DFT results

Compound  Symmetry  System  Functional  Remark  Result  experiment
Ag$_{3}$I$_{2}$Br  #187  -  DFT (PBE)  -  volume 28 Å^3/atom  -
SrK$_{2}$H$_{2}$Br$_{2}$  #123  -  PBE+D3  -  theoretical minimum direct band gap 2.975 eV  -
TiSiC$_{2}$  #186  -3% uniaxial strain along [1-100]  PW91  -  harmonic mean of the directional hole effective masses 0.500 m_0  -
NbWMo2Si8  I-4m2  -  DFT (PBEsol)  -  D(E) averaged from about 0.4 eV below to about 0.4 eV above E$_{F}$ 0.245 states/eV per atom  -
Co$_{7}$Ir$_{3}$  #156  +1% biaxial strain in the (0001) plane, other dimensions held  DFT (PBEsol)  -  theoretical bandgap 0.0 eV  -
Si3Ge2C3  Cmm2  +1.5% biaxial strain in the (001) plane  DFT (PBE)  -  lattice constant a 6.793 Å; lattice parameter b 6.905 Å; cell parameter along the c axis 4.716 Å; density 3.986 g/cm^3; mean nearest-neighbour distance 2.035 Å; minimum distance from C to its nearest neighbors 1.971 Å  -
In$_{3}$AsSb$_{2}$  #119  -  PET-MAD-S 1.6 (machine-learned potential)  -  volume 33 Å^3/atom  -
AlAuO$_{3}$  #15  -  DFT (PBE)  -  ΔH$_{f}$ -1.3 eV per atom  -
C14 Mn$_{2}$Nb  -  -  DFT (PBEsol)  -  density 8.846 g/cm^3; mean nearest-neighbour distance 2.479 Å; lattice constant a 4.751 Å; cell parameter along the c axis 7.789 Å; ⟨d⟩ from the Nb site to its 16 NNs 2.817 Å  a = 4.89, c = 7.997 Å (C14 Laves, MgZn2-type, 300 K, single crystal XRD)
Al$_{3}$NiCuIr  #99  -  PET-OMat-S (machine-learned potential)  -  ΔH$_{f}$ -0.6 eV per atom  -
InGa$_{5}$N$_{6}$  #123  -  PBE0  -  theoretical minimum direct band gap 2.868 eV  -
ordered Hf$_{0.5}$Zr$_{0.5}$O$_{2}$  #115  +0.8% biaxial strain in the (110) plane  DFT (PBEsol)  -  total (electronic + ionic) dielectric constant 71  Hf0.5Zr0.5O2 (alloy, mixed orthorhombic/tetragonal): static permittivity 36 (298 K, 10 nm ALD film, oxygen-rich (10 s ozone dose), 1 kHz, zero bias, small-signal capacitance)
ordered Sc$_{0.5}$Al$_{0.5}$N  #141  -  RPBE  doubtful: it includes the strain energy of another functional's geometry  ΔH$_{f}$ -1.3 eV per atom  -
Sb$_{2}$Te$_{3}$  -  freestanding sheet  RPBE  -  electron affinity (EA) 4.2 eV  -
TaLuO$_{4}$  #5  -  MACE-MPA-0 (machine-learned potential)  -  polycrystalline transverse sound velocity 2.564 km/s; elastic Debye temperature θ$_{D}$ 365.6 K  -
ordered Zr$_{0.75}$Hf$_{0.25}$O$_{2}$  #115  +1.5% biaxial strain in the (001) plane  MACE-MPA-0 (machine-learned potential)  -  energy relative to the unstrained structure 8.293 meV/atom; avg. in-plane stress (+ = tension) 7.472 GPa  -